First-principles data

L12 Fe3Ga, -0.75% [111] uniaxial strain; r2SCAN+SOC; magnetic moment: 1.8 Bohr magnetons per atom
trigonal CeAg3As2 (P-3m1, no. 164), at the lattice parameters of CeAg3Sb2; r2SCAN+SOC; magnetic moment: 0.2 Bohr magnetons per atom
tetragonal CoPt6Sn (P4/mmm, no. 123); PBEsol; magnetic moment: 0.4 Bohr magnetons per atom
rhombohedral Co4NiCu3 (R-3m, no. 166); r2SCAN; magnetic moment: 1.0 Bohr magnetons per atom
Ba3NiN2O (P4/mmm); r2SCAN; magnetic moment: 0.3 Bohr magnetons per atom
tetragonal Mn2Zr2CSi2 (I4/mmm, no. 139); PBEsol; magnetic moment: 0.3 Bohr magnetons per atom
cubic TiCo4Cu (F-43m, no. 216); mBEEF (remark: doubtful); magnetic moment: 0.8 Bohr magnetons per atom
tetragonal MnNi6Ga (P4/mmm, no. 123), uniaxial strain ∥ [001]: -2.4%, transverse dimensions constant; rMS-RPBEl; magnetic moment: 0.7 Bohr magnetons per atom
TiAgCo2 (P4/mmm); AM05; magnetic moment: 0.2 Bohr magnetons per atom
Sr2Fe3O5 (Cmmm), spins ferromagnetic; SOGGA11; magnetic moment: 1.0 Bohr magnetons per atom
rhombohedral Nb2Co3Zn2 (R-3m, no. 166), ferromagnetic; r2SCAN; magnetic moment: 0.2 Bohr magnetons per atom
trigonal ordered MoVS0.5Te3.5 (P3m1, no. 156), uniaxial strain ∥ [0001]: +1%, transverse dimensions constant; TASK; magnetic moment: 0.2 Bohr magnetons per atom
cubic Fe4Co8Ga3Si (Pm-3m, no. 221); r2SCAN; magnetic moment: 1.3 Bohr magnetons per atom
L12-ordered CoPt3; HSE06; magnetic moment: 0.7 Bohr magnetons per atom; vs experiment: saturation moment per atom = 0.7 μB
CrSe2 (chromium diselenide), nanosheet; PBEsol (remark: not the ground state); magnetic moment: 0.7 Bohr magnetons per atom
orthorhombic KU2Te6 (Immm, no. 71), +0.75% [001] uniaxial strain; r2SCAN; magnetic moment: 0.5 Bohr magnetons per atom
rhombohedral Ta4Co7Ag (R-3m, no. 166), -2% [1-100] uniaxial strain; r2SCAN; magnetic moment: 0.9 Bohr magnetons per atom
Mg2VO3 (C2/m); rMS-RPBEl; magnetic moment: 0.0 Bohr magnetons per atom
tetragonal Fe4CoNi15 (P4/mmm, no. 123), at 6 GPa; PBEsol; magnetic moment: 1.1 Bohr magnetons per atom
tetragonal CsK2MnO4 (I-42m, no. 121); LDA+U; magnetic moment: 0.2 Bohr magnetons per atom
Fe6AlGe2 (P-62m); PBEsol; magnetic moment: 1.3 Bohr magnetons per atom
cubic Cr4AgHgSe8 (F-43m, no. 216), tetrahedral spin order; HSE06; magnetic moment: 0.0 Bohr magnetons per atom
trigonal PbMoF6 (P312, no. 149), +3% [0001] uniaxial strain; r2SCAN; magnetic moment: 0.2 Bohr magnetons per atom
cubic VFeCoGa (F-43m, no. 216), -1.6% [001] uniaxial strain; PBEsol+SOC; magnetic moment: 0.2 Bohr magnetons per atom